Calculated properties

Calculations on Cs2PdPb5 [Cmcm] with r²SCAN+rVV10 yield a mean atomic volume of 41.4 A^3/atom.

Calculations on costibite (CoSbS) with r²SCAN+rVV10 yield a mean atomic volume of 16.8 A^3/atom. In experiments on it, the volume is 17.15 Å³/atom (diffraction).

With r²SCAN+rVV10, we obtain for TaTcTe4 [Pmma] a mean atomic volume of 26.2 A^3/atom.

Calculations on TlAl(SO4)2 [P-3m1] with HSE06 yield a mean atomic volume of 14.9 A^3/atom.